Formula, Symmetry, Case, Functional, Remark, Result, experimental value
CuNi2Sb, No. 123, -, HSE, -, DOS within ~0.2 eV of E_F 0.396 states/eV per atom, -
Zn5Sr, No. 216, -, DFT-LDA, -, V/N 17 A^3/atom, Zn5Sr (Pnma): volume = 19.59 Å³/atom (diffraction)
SrZrO3, Cmcm, -, MACE-MPA-0+D3(BJ) (machine-learned potential), -, ΔH_f -3.5 eV per atom, "SrZrO3 (orthorhombic perovskite, Pnma): formation enthalpy = -1768 kJ/mol, or -3.664 eV/atom (powder, 298.15 K, emf third-law analysis combined with binary oxide data)"
AgIn4Ni, No. 123, under biaxial strain of +0.5% in the (001) plane, MACE-MPA-0 (machine-learned potential), -, V/N 21 A^3/atom, -
C7H6FN3O4S2, No. 1, -, DFT-LDA, -, calculated electronic band gap 3.4 eV, -
La2Rh4CuBi3, P-4m2, -, GGA-PBEsol, -, V/N 21 A^3/atom, -
Nb2V2Ge3, No. 166, -, r²SCAN, "doubtful: the run may have ended in a false, metastable or unconverged electronic or spin state", density 7.251 g/cm³; average distance from each atom to its closest neighbor 2.578 Å; lattice constant a 4.204 Å; unit-cell parameter c 22.70 Å; mean V-site bond distance (CN = 6) 2.617 Å, -
Si5Se7, No. 12, -, PET-OMat-S (machine-learned potential), doubtful: it relaxed to a cell whose proportions differ from the given one's by over 8%, ΔH_f -0.1 eV per atom, -
In6ScY, No. 123, -, HSE, -, DOS within ~0.2 eV of E_F 0.383 states/eV per atom, -
Au2InSb, No. 6, -, GGA-PBEsol, -, V/N 21 A^3/atom, -
Ge5S2Se2Te, No. 160, -, r²SCAN, -, ΔH_f -0.1 eV per atom, -
Sr3GeS, No. 221, -, GGA-PBEsol, -, V/N 34 A^3/atom, -
ScSH, No. 187, -, r²SCAN, -, bulk modulus B_0 112 GPa, -
rutile VO2, P42/mnm, +1.5% uniaxial strain along [110], DFT-LDA, -, magnetization M 0.3 Bohr magnetons per atom, -
CuCo3Ta2, No. 166, -, r²SCAN, -, "elastic tensor component C33 446.6 GPa; elastic tensor component C44 105.0 GPa; Poisson's ratio (Hill) 0.288; polycrystalline longitudinal elastic wave velocity v_l 5.641 km/s; speed of sound (shear waves, polycrystal) 3.077 km/s; Debye temperature Θ_D from the average sound velocity 439.4 K", -
Ni2PtCo, No. 119, -, r²SCAN, doubtful, DOS within ~0.2 eV of E_F 0.998 states/eV per atom; mean Fermi speed 2.898 10⁵ m/s, -
L21 GaFe2Ti, -, -, GGA-PBEsol, doubtful: the cell is unstable against strain in DFT, bulk modulus B_0 211 GPa, -
AlGa2Sb2As, No. 20, -, DFT-LDA, -, calculated electronic band gap 0.2 eV, -
RaAs2O6, No. 162, +0.8% axial strain in the [1-100] direction, r²SCAN, -, conduction-band effective mass 0.41 m₀, -
Sn3GeSe8, No. 164, -, r²SCAN+D3(BJ), -, V/N 25 A^3/atom, -
CoVGe, No. 62, under biaxial strain of +2% in the (100) plane, r²SCAN, -, lattice constant a 5.910 Å; unit-cell edge length b 3.704 Å; unit-cell parameter c 7.040 Å; density 7.865 g/cm³; average distance from each atom to its closest neighbor 2.398 Å; shortest center-to-vertex distance in the Ge coordination polyhedron 2.324 Å, -
BeCd3Zn6S10, Pm, -, r²SCAN, -, harmonic mean of the directional hole effective masses 0.638 m₀, -
InCsSe3, No. 9, -, GGA-PBEsol, -, harmonic mean of the directional hole effective masses 1.384 m₀, -
MnTiF6 (manganese hexafluorotitanate), No. 2, under biaxial strain of -1% in the (010) plane, HSE, doubtful, harmonic mean of the directional hole effective masses 1.787 m₀, -
HfAl2CdO6, No. 187, in the CdGa2HfO6 lattice, mBEEF, -, R(589 nm) 7.255 %; real part of the complex refractive index at 589 nm 1.731; extinction coefficient k at 589 nm 0.083; real part of the complex refractive index at 193 nm 1.996; extinction coefficient k at 193 nm 0.685, -
La2S2HF, No. 187, in the La2Se2HF lattice, HSE, -, bulk modulus B_0 63 GPa, -
Hg2Ge2PAs3, C2, -, r²SCAN+D3(BJ), -, calculated electronic band gap 0.0 eV, -
V5Sb4, No. 87, -, r²SCAN, -, DOS within ~0.2 eV of E_F 0.661 states/eV per atom, -
Pb2PtLaSi, No. 107, -, OFR2, -, DOS within ~0.2 eV of E_F 0.294 states/eV per atom, -
Mg5BeNiO8, Immm, -, GGA-PBEsol, -, conduction-band effective mass 0.93 m₀, -
Ta3VC4, Pm-3m, -, GGA-PBEsol, -, DOS within ~0.2 eV of E_F 0.434 states/eV per atom, -
Pt4TaSe10, No. 12, -, rev-vdW-DF2, -, V/N 22 A^3/atom, -